First-principles data

1. Ba1 Pt3 in R-3m, -4.5% strain along [11-20], no Poisson relaxation: GGA-PBEsol (remark: without LO-TO splitting) top zone-centre optical mode 213 cm⁻¹
2. B1 Pt2 in P63/mmc: r²SCAN (remark: without LO-TO splitting) top zone-centre optical mode 515 cm⁻¹
3. scheelite-type BaMoO4 in I41/a, -1.5% (001) biaxial strain: r²SCAN (remark: without LO-TO splitting) top zone-centre optical mode 913 cm⁻¹; vs observed: unstrained BaMoO4 (I41/a): highest zone-centre phonon 892 cm⁻¹ (spontaneous Raman)
4. Al2 N5 Sc3 in R-3m: r²SCAN (remark: without LO-TO splitting) top zone-centre optical mode 756 cm⁻¹
5. Al4 Cu1 Ir2 in R-3m, +0.75% [1-100]/[11-20] shear strain: GGA-PBEsol (remark: without LO-TO splitting) top zone-centre optical mode 367 cm⁻¹
6. Ga3InN3As in P3m1: r²SCAN (remark: without LO-TO splitting) top zone-centre optical mode 709 cm⁻¹
7. Sb2OSeS in P1: r²SCAN (remark: without LO-TO splitting) top zone-centre optical mode 589 cm⁻¹
8. B2 Fe1 O4 in C2/c: HSE06 (remark: not the ground state; doubtful: the run may have ended in a false, metastable or unconverged electronic or spin state; without LO-TO splitting) top zone-centre optical mode 1134 cm⁻¹
9. Au1 Li1 O2 Te2 Y2 in P-4m2, ε_[100] = +1.6%, uniaxial: GGA-PBEsol (remark: without LO-TO splitting) top zone-centre optical mode 467 cm⁻¹
10. KCl2F in P4/mmm: GGA-PBEsol (remark: without LO-TO splitting) top zone-centre optical mode 450 cm⁻¹
11. B2 Cr1 W1 in Amm2: PET-OMat-S (machine-learned potential) (remark: without LO-TO splitting) top zone-centre optical mode 741 cm⁻¹
12. La3 S3 Se2 Te1 Tl3 in Cm, +3.6% [100]/[010] shear strain: r²SCAN (remark: without LO-TO splitting) top zone-centre optical mode 224 cm⁻¹
13. spinel CdAl2O4 in Fd-3m, +1.5% shear strain between [110] and [001]: r²SCAN (remark: without LO-TO splitting) top zone-centre optical mode 790 cm⁻¹
14. Na3TaSSe3 in R3m, on the lattice of Ag3TaSSe3: r²SCAN (remark: without LO-TO splitting) top zone-centre optical mode 428 cm⁻¹
15. Al1 Ge1 Mn2 in I4mm: PET-OMat-S (machine-learned potential) (remark: without LO-TO splitting) top zone-centre optical mode 383 cm⁻¹
16. As6 Ga5 In3 P2 in R3m, +3.6% [1-100]/[0001] shear strain: PET-OMAD-S (machine-learned potential) (remark: without LO-TO splitting) top zone-centre optical mode 348 cm⁻¹